Relaxed structures from a DFT study of interstitial Si in PbS (Fm-3m)

They can include metastable forms and reference structures, such as a clean host or a free molecule. Learned potentials proposed many of the starting structures, and made any amorphous part.

A periodic cell (Pb27S27Si, charge +3, net moment 1 μB), relaxed in HSE06:
55
Lattice="8.9129 0 -8.9129 0 8.9129 -8.9129 8.9129 8.9129 0" pbc="T T T"
Pb 17.797 17.8 -17.782
Si 13.329 13.25 -16.327
S 12.067 12.1 -15.052
S 14.564 14.485 -15.089
S 8.9 8.885 -14.853
Pb 8.958 5.955 -14.793
Pb 5.97 8.932 -14.774
Pb 11.866 8.882 -14.803
Pb 8.871 11.842 -14.8
S 8.886 5.911 -11.857
Pb 11.833 5.949 -11.924
S 11.852 8.875 -11.898
Pb 5.942 11.842 -11.873
S 8.877 11.86 -11.865
Pb 17.799 11.857 -11.856
Pb 8.889 14.818 -11.853
Pb 11.875 17.801 -11.858
Pb 5.95 5.955 -11.783
S 5.889 8.884 -11.841
Pb 8.902 8.906 -11.84
Pb 14.843 8.901 -11.828
Pb 11.836 11.838 -11.841
S 11.856 14.829 -11.766
S 14.801 11.873 -11.728
S 6.002 6.054 -8.976
S 11.729 11.705 -9.009
S 8.743 2.952 -8.874
Pb 8.82 5.95 -8.909
S 2.915 8.729 -8.915
Pb 5.94 8.883 -8.875
S 8.844 8.877 -8.889
Pb 11.841 8.92 -8.902
S 14.788 9.028 -8.877
Pb 8.899 11.839 -8.906
Pb 14.8 11.867 -8.859
S 8.978 14.83 -8.886
Pb 11.827 14.823 -8.915
S 5.687 12.099 -8.679
S 12.101 5.587 -8.643
S 11.865 9.028 -5.954
Pb 5.954 5.921 -5.876
S 8.793 5.926 -5.916
S 5.916 8.732 -5.911
Pb 8.915 8.9 -5.898
S 9.017 11.874 -5.939
Pb 11.884 11.867 -5.941
S 6.032 2.798 -5.8
S 2.852 6.053 -5.829
Pb 11.582 6.217 -5.636
Pb 6.264 11.564 -5.566
S 2.955 2.952 -3.084
S 5.911 5.925 -3.034
S 8.868 8.863 -2.961
Pb 2.587 2.636 -0.329
Pb 6.195 6.217 -0.244

A periodic cell (Pb27S27Si, charge +2), relaxed in HSE06:
55
Lattice="8.9129 0 -8.9129 0 8.9129 -8.9129 8.9129 8.9129 0" pbc="T T T"
Si 9.547 9.508 -17.189
S 9.086 9.093 -15.127
S 14.899 14.855 -14.913
S 11.951 11.938 -14.789
Pb 14.857 11.926 -14.835
Pb 11.927 14.885 -14.811
Pb 12.041 8.956 -14.699
Pb 8.856 8.854 -11.866
S 14.883 11.768 -11.859
Pb 11.904 11.928 -11.882
Pb 14.846 14.834 -11.894
S 8.86 5.973 -11.832
S 6.01 8.826 -11.821
S 11.911 8.924 -11.785
S 8.94 11.921 -11.845
S 11.825 14.856 -11.841
S 8.731 8.732 -9.091
S 5.995 5.972 -8.966
Pb 8.828 5.969 -8.998
Pb 5.959 8.852 -8.969
Pb 8.875 11.852 -8.952
Pb 11.983 3.113 -8.909
Pb 14.672 5.836 -8.892
S 11.9 6.029 -8.856
Pb 11.83 8.945 -8.887
S 5.98 11.921 -8.889
Pb 14.766 11.879 -8.907
Pb 11.858 14.829 -8.897
S 9.047 2.618 -8.778
S 11.939 11.996 -8.848
S 9.057 14.58 -8.776
S 14.564 9.046 -8.719
S 2.695 9.093 -8.742
Pb 8.94 8.943 -5.994
Pb 8.928 14.826 -5.973
Pb 5.907 0.034 -5.929
Pb 2.993 3.021 -5.92
S 6.011 2.991 -5.92
Pb 5.906 5.915 -5.937
S 3.018 5.994 -5.896
S 8.972 6.03 -5.928
S 6.044 8.923 -5.918
S 8.978 11.994 -5.888
Pb 8.917 3.112 -5.843
S 11.991 8.972 -5.837
S 9.111 9.044 -3.257
Pb 8.933 5.836 -3.154
S 5.86 5.806 -3.051
Pb 5.796 8.896 -3.116
Pb 8.919 11.879 -3.062
Pb 2.986 0.036 -3.006
Pb 5.896 2.972 -3.016
Pb 2.974 5.917 -3.006
S 2.994 2.992 -2.904
Pb 8.013 8.043 -0.897

A periodic cell (Pb27S27Si, charge +1, net moment 1 μB), relaxed in HSE06:
55
Lattice="8.9129 0 -8.9129 0 8.9129 -8.9129 8.9129 8.9129 0" pbc="T T T"
Si 9.545 9.506 -17.191
S 9.092 9.091 -15.121
S 14.911 14.857 -14.899
S 11.957 11.931 -14.783
Pb 14.864 11.942 -14.84
Pb 11.936 14.895 -14.801
Pb 12.046 8.947 -14.693
S 8.881 5.97 -11.854
Pb 8.86 8.852 -11.87
S 14.876 11.764 -11.866
Pb 11.898 11.943 -11.875
Pb 14.828 14.832 -11.911
S 5.996 8.815 -11.834
S 11.896 8.926 -11.778
S 8.941 11.922 -11.845
S 11.841 14.857 -11.83
S 8.731 8.712 -9.09
Pb 8.817 5.945 -9.011
Pb 5.955 8.849 -8.964
Pb 8.877 11.858 -8.951
Pb 11.987 3.123 -8.901
Pb 14.675 5.839 -8.941
S 5.975 5.97 -8.945
Pb 11.819 8.938 -8.877
S 5.982 11.923 -8.886
Pb 14.767 11.883 -8.909
Pb 11.85 14.831 -8.899
S 9.063 2.628 -8.763
S 11.887 6.03 -8.838
S 11.949 11.992 -8.841
S 9.057 14.561 -8.78
S 14.552 9.048 -8.722
S 2.699 9.089 -8.737
Pb 5.919 5.921 -5.958
Pb 8.949 8.934 -6.002
Pb 8.927 14.828 -5.983
Pb 5.909 0.026 -5.932
Pb 3.002 3.041 -5.912
S 6.017 2.99 -5.921
S 3.033 6.003 -5.881
S 8.988 6.03 -5.938
S 6.052 8.927 -5.931
S 8.985 11.989 -5.88
Pb 8.925 3.124 -5.839
S 11.994 8.985 -5.834
S 9.107 9.041 -3.264
Pb 8.889 5.84 -3.15
Pb 5.793 8.904 -3.119
Pb 8.916 11.882 -3.062
Pb 2.982 0.027 -3.004
Pb 5.894 2.97 -3.02
S 5.875 5.792 -3.039
Pb 2.955 5.922 -2.995
S 2.992 2.989 -2.896
Pb 7.995 8.051 -0.907

A periodic cell (Pb27S27Si), relaxed in HSE06:
55
Lattice="8.9129 0 -8.9129 0 8.9129 -8.9129 8.9129 8.9129 0" pbc="T T T"
S 8.988 8.866 -14.929
S 12.015 12.141 -14.882
Pb 5.972 8.914 -14.811
S 14.926 14.805 -14.774
Pb 15.484 12.152 -14.214
S 8.787 11.909 -11.998
S 8.884 5.979 -11.906
Pb 11.834 5.981 -11.925
Pb 8.893 8.893 -11.893
S 11.823 8.877 -11.949
Pb 11.816 11.848 -11.876
Pb 17.806 11.893 -11.893
S 11.838 14.847 -11.943
Pb 5.878 6.005 -11.784
S 5.861 8.87 -11.805
Pb 14.828 8.854 -11.846
S 14.565 11.863 -11.575
S 2.817 8.724 -9.052
S 8.82 2.944 -9.044
S 11.8 5.812 -8.987
Pb 8.862 5.979 -8.954
S 8.832 8.871 -8.969
Pb 8.911 11.846 -8.967
S 11.816 11.764 -8.972
Pb 11.804 14.84 -8.984
Pb 14.783 6.007 -8.86
S 5.857 6.075 -8.851
Pb 11.855 8.897 -8.935
S 8.844 14.841 -8.95
Pb 5.839 8.889 -8.826
S 14.763 9.009 -8.821
Pb 14.775 11.856 -8.821
S 5.903 12.134 -8.763
Si 4.8 11.157 -7.064
S 9.216 11.855 -6.218
Pb 8.903 2.945 -5.958
S 8.972 5.934 -5.971
Pb 0.087 6.005 -5.996
Pb 11.926 6.012 -6.005
S 3.025 6.076 -6.016
Pb 3.04 8.888 -6.039
Pb 8.941 8.851 -5.96
S 11.974 9.014 -6.019
Pb 11.968 11.858 -6.012
Pb 5.978 5.917 -5.896
S 6.088 2.841 -5.787
S 6.102 8.658 -5.784
S 2.83 2.951 -3.054
Pb 5.917 2.946 -2.97
Pb 8.857 5.931 -3.018
Pb 11.829 8.841 -3.005
S 8.848 8.925 -3.032
S 5.904 5.941 -2.906
Pb 2.696 2.942 -0.268
Pb 8.868 8.84 -0.048

A periodic cell (Pb27S27Si, charge +1, net moment 1 μB), relaxed in HSE06:
55
Lattice="8.9129 0 -8.9129 0 8.9129 -8.9129 8.9129 8.9129 0" pbc="T T T"
S 11.98 12.109 -14.999
S 9.016 8.896 -14.896
Pb 5.961 8.896 -14.824
Pb 8.888 11.851 -14.85
S 14.941 14.712 -14.762
Pb 15.468 12.093 -14.232
S 11.845 8.903 -11.961
S 8.812 11.909 -11.969
S 11.842 14.861 -11.958
Pb 8.922 2.968 -11.866
S 8.88 5.96 -11.905
Pb 11.847 5.993 -11.92
Pb 8.894 8.887 -11.892
Pb 5.937 11.85 -11.898
Pb 11.84 11.858 -11.877
Pb 5.9 6.003 -11.785
S 5.891 8.898 -11.775
S 14.621 11.881 -11.608
Pb 11.57 3.008 -9.217
S 8.787 2.979 -9.025
S 11.783 5.846 -9.004
S 2.83 8.764 -9.041
S 11.761 11.786 -9.025
Pb 11.805 14.869 -8.982
Pb 8.868 5.992 -8.939
Pb 5.87 8.831 -8.865
S 8.824 8.9 -8.942
Pb 11.842 8.915 -8.946
Pb 8.911 11.858 -8.945
S 8.829 14.859 -8.945
S 5.856 6.048 -8.841
Pb 14.792 6.01 -8.849
S 14.758 9.009 -8.805
Pb 14.775 11.856 -8.841
S 5.787 12.106 -8.807
Si 4.775 11.153 -7.098
S 9.181 11.877 -6.16
S 8.995 5.929 -5.972
Pb 0.088 6.003 -5.973
S 3.036 6.05 -6.017
Pb 11.938 6.012 -5.997
Pb 3.006 8.832 -6.007
Pb 8.93 8.836 -5.951
S 11.987 9.012 -6.026
Pb 11.947 11.858 -6.012
Pb 5.997 5.922 -5.879
S 6.069 2.804 -5.808
S 6.116 8.633 -5.766
S 2.846 2.982 -3.087
Pb 8.878 5.943 -2.996
S 8.877 8.944 -2.998
Pb 11.834 8.851 -2.999
S 5.901 5.931 -2.883
Pb 5.924 8.836 -2.947
Pb 8.875 8.851 -0.042

A periodic cell (Pb27S27Si, charge +4), relaxed in DD-RSH-CAM:
55
Lattice="8.9129 0 -8.9129 0 8.9129 -8.9129 8.9129 8.9129 0" pbc="T T T"
Pb 17.802 17.794 -17.783
Si 13.337 13.299 -16.32
S 12.087 12.118 -15.065
S 14.578 14.504 -15.074
S 8.891 8.897 -14.851
Pb 8.957 5.949 -14.806
Pb 5.96 8.913 -14.786
Pb 11.865 8.857 -14.806
Pb 8.839 11.835 -14.792
S 8.882 5.913 -11.86
Pb 11.845 5.947 -11.925
S 11.847 8.892 -11.89
Pb 5.949 11.839 -11.904
S 8.878 11.877 -11.864
Pb 17.799 11.87 -11.857
Pb 8.885 14.847 -11.853
Pb 11.871 17.797 -11.854
Pb 5.94 5.949 -11.785
S 5.888 8.897 -11.848
Pb 8.897 8.887 -11.845
Pb 14.846 8.892 -11.837
Pb 11.83 11.829 -11.806
S 14.805 11.873 -11.75
S 11.846 14.821 -11.767
S 6.001 6.045 -8.973
S 11.747 11.7 -8.994
S 8.769 2.959 -8.885
Pb 8.822 5.95 -8.896
S 2.918 8.719 -8.915
Pb 5.939 8.861 -8.876
S 8.852 8.894 -8.895
Pb 11.842 8.905 -8.897
S 14.789 9.033 -8.879
Pb 8.934 11.831 -8.909
Pb 14.839 11.851 -8.894
S 8.977 14.822 -8.898
Pb 11.822 14.828 -8.915
S 5.679 12.122 -8.66
S 12.098 5.596 -8.65
S 11.863 9.033 -5.95
Pb 5.956 5.927 -5.87
S 8.791 5.916 -5.914
S 5.911 8.721 -5.913
Pb 8.905 8.896 -5.896
S 8.994 11.875 -5.935
Pb 11.846 11.853 -5.902
S 6.018 2.792 -5.814
S 2.853 6.044 -5.83
Pb 11.587 6.213 -5.646
Pb 6.217 11.546 -5.615
S 2.945 2.957 -3.057
S 5.911 5.914 -3.033
S 8.869 8.909 -2.959
Pb 2.639 2.625 -0.276
Pb 6.19 6.214 -0.241

A periodic cell (Pb27S27Si, charge +3, net moment 1 μB), relaxed in DD-RSH-CAM:
55
Lattice="8.9129 0 -8.9129 0 8.9129 -8.9129 8.9129 8.9129 0" pbc="T T T"
Pb 17.795 17.799 -17.786
Si 13.329 13.254 -16.326
S 12.066 12.104 -15.051
S 14.567 14.484 -15.085
S 8.898 8.885 -14.85
Pb 8.96 5.948 -14.801
Pb 5.962 8.93 -14.782
Pb 11.873 8.884 -14.809
Pb 8.87 11.848 -14.806
S 8.886 5.909 -11.856
Pb 11.842 5.944 -11.925
S 11.85 8.877 -11.895
Pb 5.935 11.848 -11.875
S 8.877 11.864 -11.864
Pb 17.797 11.852 -11.858
Pb 8.887 14.826 -11.854
Pb 11.871 17.8 -11.86
Pb 5.942 5.947 -11.78
S 5.892 8.884 -11.843
Pb 8.903 8.903 -11.839
Pb 14.843 8.901 -11.828
Pb 11.843 11.842 -11.834
S 11.85 14.829 -11.77
S 14.803 11.874 -11.731
S 5.995 6.055 -8.967
S 11.732 11.705 -9.006
S 8.744 2.953 -8.877
Pb 8.82 5.946 -8.901
S 2.914 8.723 -8.917
Pb 5.934 8.886 -8.868
S 8.847 8.878 -8.891
Pb 11.845 8.92 -8.896
S 14.784 9.028 -8.872
Pb 8.905 11.843 -8.899
Pb 14.807 11.861 -8.869
S 8.975 14.829 -8.893
Pb 11.82 14.824 -8.921
S 5.688 12.105 -8.679
S 12.099 5.585 -8.645
S 11.87 9.028 -5.957
Pb 5.96 5.928 -5.868
S 8.796 5.927 -5.91
S 5.92 8.726 -5.907
Pb 8.914 8.902 -5.897
S 9.014 11.874 -5.938
Pb 11.874 11.862 -5.934
S 6.03 2.8 -5.803
S 2.859 6.054 -5.837
Pb 11.596 6.208 -5.651
Pb 6.25 11.569 -5.581
S 2.952 2.952 -3.081
S 5.917 5.926 -3.031
S 8.868 8.865 -2.96
Pb 2.6 2.643 -0.315
Pb 6.181 6.208 -0.232

A periodic cell (Pb27S27Si, charge +2), relaxed in DD-RSH-CAM with forces of up to 0.18 eV/Å left:
55
Lattice="8.9129 0 -8.9129 0 8.9129 -8.9129 8.9129 8.9129 0" pbc="T T T"
Si 9.565 9.521 -17.171
S 9.087 9.098 -15.116
S 14.899 14.854 -14.914
S 11.953 11.937 -14.787
Pb 14.864 11.929 -14.83
Pb 11.933 14.895 -14.805
Pb 12.046 8.963 -14.694
Pb 8.858 8.852 -11.862
S 14.883 11.767 -11.859
S 8.94 11.908 -11.852
Pb 11.908 11.931 -11.874
Pb 14.848 14.832 -11.891
S 8.861 5.956 -11.844
S 5.999 8.83 -11.832
S 11.901 8.925 -11.782
S 11.824 14.855 -11.841
S 8.736 8.737 -9.086
S 5.984 5.954 -8.964
Pb 8.827 5.97 -8.999
Pb 5.962 8.851 -8.967
Pb 8.875 11.853 -8.953
Pb 11.982 3.116 -8.901
Pb 14.666 5.836 -8.894
S 11.887 6.03 -8.857
Pb 11.825 8.95 -8.88
S 5.973 11.908 -8.887
Pb 14.766 11.878 -8.907
Pb 11.855 14.838 -8.893
S 9.042 2.617 -8.782
S 11.929 11.999 -8.846
S 9.038 14.58 -8.794
S 14.557 9.025 -8.724
S 2.704 9.097 -8.742
Pb 8.947 8.947 -5.998
Pb 8.933 14.834 -5.976
Pb 5.914 0.035 -5.923
Pb 3.004 3.028 -5.91
S 6.013 2.992 -5.925
Pb 5.913 5.917 -5.941
S 3.015 5.995 -5.899
S 8.971 6.03 -5.94
S 6.047 8.925 -5.929
S 8.981 11.996 -5.899
Pb 8.925 3.115 -5.843
S 11.991 8.977 -5.837
S 9.107 9.023 -3.263
Pb 8.931 5.837 -3.158
Pb 5.797 8.888 -3.117
Pb 8.919 11.878 -3.062
Pb 2.992 0.036 -2.999
Pb 5.897 2.967 -3.016
S 5.865 5.806 -3.046
Pb 2.97 5.918 -2.999
S 2.989 2.992 -2.902
Pb 8.012 8.055 -0.899

A periodic cell (Pb27S27Si, charge +1, net moment 1 μB), relaxed in DD-RSH-CAM:
55
Lattice="8.9129 0 -8.9129 0 8.9129 -8.9129 8.9129 8.9129 0" pbc="T T T"
Si 9.563 9.513 -17.172
S 9.086 9.089 -15.112
S 14.91 14.858 -14.903
S 11.955 11.937 -14.785
Pb 14.869 11.937 -14.836
Pb 11.944 14.896 -14.797
Pb 12.048 8.955 -14.691
S 8.877 5.957 -11.857
Pb 8.864 8.856 -11.876
S 14.879 11.767 -11.862
Pb 11.902 11.936 -11.869
Pb 14.829 14.83 -11.912
S 5.994 8.817 -11.836
S 11.887 8.922 -11.773
S 8.938 11.915 -11.843
S 11.836 14.859 -11.831
S 8.726 8.712 -9.095
Pb 8.821 5.944 -9.008
Pb 5.948 8.855 -8.96
Pb 8.876 11.843 -8.953
Pb 11.989 3.123 -8.897
Pb 14.665 5.838 -8.933
S 5.972 5.957 -8.949
Pb 11.809 8.949 -8.874
S 5.984 11.915 -8.889
Pb 14.764 11.882 -8.91
Pb 11.856 14.842 -8.897
S 9.052 2.621 -8.774
S 11.874 6.036 -8.836
S 11.937 12.002 -8.836
S 9.045 14.555 -8.791
S 14.546 9.034 -8.724
S 2.707 9.088 -8.743
Pb 5.924 5.922 -5.957
S 8.991 6.035 -5.951
Pb 8.952 8.946 -6.011
Pb 8.928 14.84 -5.976
Pb 5.923 0.027 -5.926
Pb 3.008 3.042 -5.907
S 6.014 2.991 -5.926
S 3.027 6.002 -5.887
S 6.057 8.925 -5.941
S 8.989 12 -5.892
Pb 8.93 3.121 -5.838
S 12.001 8.983 -5.826
S 9.107 9.028 -3.271
Pb 8.893 5.841 -3.157
Pb 5.789 8.897 -3.124
Pb 8.915 11.879 -3.064
Pb 2.989 0.031 -2.991
Pb 5.893 2.96 -3.019
S 5.877 5.794 -3.034
Pb 2.955 5.923 -2.989
S 2.988 2.99 -2.901
Pb 8.008 8.066 -0.898

A periodic cell (Pb27S27Si), relaxed in DD-RSH-CAM:
55
Lattice="8.9129 0 -8.9129 0 8.9129 -8.9129 8.9129 8.9129 0" pbc="T T T"
S 8.986 8.869 -14.928
Pb 8.913 11.861 -14.876
S 12.025 12.141 -14.868
Pb 5.975 8.914 -14.809
S 14.931 14.811 -14.77
Pb 15.475 12.141 -14.222
S 8.79 11.91 -11.995
S 8.885 5.979 -11.906
Pb 11.835 5.978 -11.926
Pb 8.893 8.895 -11.892
S 11.821 8.877 -11.95
Pb 11.812 11.848 -11.879
Pb 5.913 11.862 -11.872
Pb 17.806 11.889 -11.893
S 11.836 14.843 -11.948
Pb 5.877 6.001 -11.783
S 5.863 8.874 -11.807
Pb 14.827 8.861 -11.842
S 14.572 11.868 -11.58
S 2.813 8.72 -9.055
S 8.818 2.942 -9.04
S 11.8 5.806 -8.986
Pb 8.861 5.975 -8.954
S 8.832 8.871 -8.97
Pb 8.907 11.845 -8.973
S 11.817 11.763 -8.971
S 8.839 14.837 -8.951
Pb 11.799 14.832 -8.989
Pb 14.781 6.015 -8.861
Pb 11.854 8.891 -8.936
Pb 5.867 2.95 -8.813
S 5.855 6.071 -8.845
Pb 5.845 8.888 -8.831
S 14.763 9.01 -8.821
S 5.916 12.133 -8.753
Si 4.78 11.148 -7.083
S 9.21 11.86 -6.21
Pb 3.064 2.953 -6.009
S 8.976 5.938 -5.972
Pb 0.087 6 -5.998
Pb 11.925 6.019 -6.008
S 3.03 6.072 -6.017
Pb 3.035 8.888 -6.032
Pb 8.945 8.856 -5.961
S 11.975 9.016 -6.018
Pb 5.981 5.912 -5.893
S 6.084 2.849 -5.79
S 6.097 8.671 -5.787
S 2.834 2.948 -3.058
Pb 8.858 5.933 -3.018
Pb 11.827 8.839 -3.006
S 8.848 8.923 -3.033
S 5.904 5.945 -2.902
Pb 2.696 2.934 -0.267
Pb 8.867 8.838 -0.05

A periodic cell (Pb27S27Si, charge +1, net moment 1 μB), relaxed in DD-RSH-CAM:
55
Lattice="8.9129 0 -8.9129 0 8.9129 -8.9129 8.9129 8.9129 0" pbc="T T T"
S 11.987 12.106 -14.989
S 9.014 8.897 -14.896
Pb 8.897 11.852 -14.856
Pb 5.965 8.893 -14.821
S 14.946 14.708 -14.757
Pb 15.469 12.081 -14.231
S 11.845 8.904 -11.962
S 8.815 11.91 -11.966
S 11.842 14.861 -11.962
Pb 8.921 2.969 -11.865
S 8.881 5.96 -11.905
Pb 11.848 5.991 -11.923
Pb 8.894 8.89 -11.892
Pb 5.93 11.852 -11.889
Pb 11.834 11.859 -11.885
Pb 5.899 6.001 -11.782
S 5.891 8.899 -11.776
S 14.623 11.884 -11.615
Pb 11.572 2.998 -9.215
S 8.783 2.979 -9.016
S 11.782 5.839 -9.005
S 2.828 8.761 -9.043
S 11.758 11.785 -9.028
Pb 8.903 11.859 -8.951
Pb 11.802 14.86 -8.985
Pb 8.865 5.991 -8.938
Pb 5.869 8.835 -8.863
S 8.823 8.902 -8.943
Pb 11.839 8.913 -8.949
S 8.825 14.858 -8.944
S 5.852 6.046 -8.835
Pb 14.791 6.012 -8.846
S 14.757 9.01 -8.806
Pb 14.775 11.863 -8.833
S 5.797 12.103 -8.801
Si 4.771 11.146 -7.103
S 9.175 11.881 -6.159
S 8.998 5.932 -5.973
Pb 0.09 6.001 -5.975
S 3.042 6.047 -6.02
Pb 11.941 6.015 -5.999
Pb 3.009 8.836 -6.008
Pb 8.933 8.84 -5.953
S 11.986 9.014 -6.026
Pb 11.955 11.864 -6.011
Pb 5.998 5.918 -5.878
S 6.068 2.809 -5.81
S 6.111 8.643 -5.771
S 2.855 2.982 -3.09
Pb 8.878 5.944 -2.996
S 8.877 8.943 -2.998
Pb 11.834 8.853 -3.003
S 5.9 5.933 -2.881
Pb 5.923 8.84 -2.944
Pb 8.87 8.852 -0.041
